{"compound": "Ba4OCl6", "space_group": "P63mc, no. 186", "method": "HSE06", "HSE06 Young's modulus [GPa]": 31, "elastic shear modulus μ at the HSE06 level [GPa]": 12, "bulk modulus calculated with the HSE06 hybrid functional [GPa]": 31, "specific modulus [GPa cm³/g]": 8.01}
{"compound": "Ruddlesden-Popper Sr2SnO4", "space_group": "I4/mmm, no. 139", "method": "HSE06", "HSE06 Young's modulus [GPa]": 180, "shear modulus of elasticity [GPa]": 71.4, "bulk modulus calculated with the HSE06 hybrid functional [GPa]": 126, "ν_poly": 0.261, "observed": "bulk modulus 122 GPa (powder, synchrotron XRD in a diamond anvil cell)"}